## MnO in P42/mmc, on the lattice of CuO
PBE results
density of states within about 0.2 eV of the Fermi level: 0.555 states/eV per atom
mean Fermi velocity: 2.809 10⁵ m/s
spin polarisation near the Fermi level: 4.61 %
largest spin moment on one atom: 2.889 μB
lab value: unstrained MnO (Fm-3m): ordered moment 5 μB (for Mn, neutron diffraction)

## V2CP in P63/mmc, on the lattice of Nb2CP
LDA results
density of states within about 0.2 eV of the Fermi level: 0.648 states/eV per atom

## NbWAl6 in P4/mmm, at 8 GPa
rev-vdW-DF2 results
volume: 14.7 Å³/atom

## LuTiSi in P4/nmm
MACE-MPA-0 (machine-learned potential) results
remark: without LO-TO splitting
top optical phonon: 296 cm-1

## TiCrN2 in R-3m
PET-OMat-S (machine-learned potential) results
volume: 9.1 Å³/atom

## BaCaTi2O6 in Amm2
r2SCAN results
calculated smallest direct gap: 2.901 eV

## ZrNbO4 in R-3m
MACE-MPA-0 (machine-learned potential) results
volume: 11.0 Å³/atom

## Au2AlSn in P-6m2
PW91 results
density of states within about 0.2 eV of the Fermi level: 0.293 states/eV per atom
mean Fermi velocity: 10.48 10⁵ m/s

## PdNiZn2 in Pmmm, +2.4% shear strain between [100] and [001]
optB86b-vdW results
density of states within about 0.2 eV of the Fermi level: 0.275 states/eV per atom
mean Fermi velocity: 8.040 10⁵ m/s
energy relative to the unstrained cell: 1.149 meV/atom
shear stress: 1.269 GPa

## InSb in Pmmn
revPBE+D3(BJ) results
density of states within about 0.2 eV of the Fermi level: 0.569 states/eV per atom
mean Fermi velocity: 8.267 10⁵ m/s

## α-NaS in P-62m, +1% uniaxial strain along [11-20]
PET-MAD-S 1.6 (machine-learned potential) results
volume: 22.4 Å³/atom
lab value: unstrained NaS (R-3m): volume 26.23 Å³/atom (diffraction)

## Mg3HgF8 in C2/m
WC results
remark: doubtful
hole mass (harmonic mean over directions): 7.001 m_e

## Li4SbVO6 in C2
MACE-MPA-0 (machine-learned potential) results
bulk modulus: 92 GPa

## Sb3AsSe3 in R3m, +1.2% uniaxial strain along [1-100]
HSE06 results
calculated band gap: 1.32 eV

## Mg3Zn in Pm-3m
r2SCAN results
volume: 19.7 Å³/atom

## Sr3ZnIrO6 in R-3c
PBEsol results
net moment: 0.09 μB/atom

## LaRh2InSb in I4mm
LAK results
remark: doubtful: it includes the strain energy of another functional's geometry
energy of formation: -0.69 eV/atom

## InScN2 in P3m1
MACE-MPA-0 (machine-learned potential) results
energy of formation: -0.82 eV/atom

## GaBNSb in P3m1
rev-vdW-DF2 results
energy of formation: 0.01 eV/atom

## rock-salt GeS
PET-OMat-S (machine-learned potential) results
longitudinal speed of sound in a polycrystal: 5.126 km/s
transverse speed of sound in a polycrystal: 2.942 km/s
elastic Debye temperature: 357.9 K

## Ca2WMoO8 in C2
optB88-vdW results
remark: doubtful: it includes the strain energy of another functional's geometry
energy of formation: -2.89 eV/atom

## LiBSiSe4 in I-4
SevenNet-l3i5 (machine-learned potential) results
energy of formation: -0.52 eV/atom

## O3-NaRuO2, -4.5% uniaxial strain along [0001]
PBE results
net moment: 0.25 μB/atom

## Al2NP in P3m1
PBE results
elastic constant C44: 51.89 GPa